SnSi5 (P21/m), +2% biaxial strain in the (001) plane
functional: DFT (LDA)
volume: 22.5 Å³ per atom

WNiSi (Amm2), at 3 GPa
functional: PET-OMAD-S (machine-learned potential)
volume: 12.0 Å³ per atom

monoclinic Cs3TbV2O8 (P21/m)
functional: PBE+U
volume: 20.1 Å³ per atom

Ga2SeS (R3m)
functional: PBE+D3(BJ)
volume: 23.0 Å³ per atom

rhombohedral Bi7Sb (R3m)
functional: DFT-PBE
volume: 36.4 Å³ per atom

rhombohedral KSbO2 (R-3m)
functional: SevenNet-0 (machine-learned potential)
volume: 17.0 Å³ per atom

WC-type VN, at 9 gigapascals
functional: BLYP
volume: 8.7 Å³ per atom
experimental value: VN (Fm-3m) at ambient pressure: volume = 8.79 Å³/atom (diffraction)

In3P2As (I-4m2), +1.6% biaxial strain in the (100) plane
functional: DFT-r2SCAN
volume: 27.2 Å³ per atom

alpha-Si3N4 (P31c)
functional: DFT-PBE
volume: 10.7 Å³ per atom
experimental value: volume = 10.49 Å³/atom (diffraction)

3C-SiC (F-43m), under uniaxial strain of -2.4% in the [001] direction
functional: Tersoff (force field)
volume: 9.7 Å³ per atom
experimental value: unstrained SiC (F-43m): volume = 10.35 Å³/atom (diffraction)

orthorhombic ZnGeN2 (Ima2)
functional: PET-OMat-S (machine-learned potential)
volume: 13.8 Å³ per atom
experimental value: ZnGeN2 (Pna21): volume = 11.40 Å³/atom (diffraction)

MgZnO2 (P3m1), +3.6% biaxial strain in the (0001) plane
functional: DFT-PBE
volume: 12.6 Å³ per atom

PbZrO2Se (P4/mmm), at 6 GPa
functional: PET-OMat-S (machine-learned potential)
volume: 18.2 Å³ per atom

monoclinic GeSi2O6 (C2), ε_biax = -0.75% in the (100) plane
functional: DFT-PBE
volume: 13.5 Å³ per atom

orthorhombic PtPdSn8 (C222), under uniaxial strain of -1% in the [100] direction
functional: DFT-PBE
volume: 24.6 Å³ per atom

monoclinic TiSnS4 (Pc), ε_biax = +1.2% in the (001) plane
functional: DFT (LDA)
volume: 18.7 Å³ per atom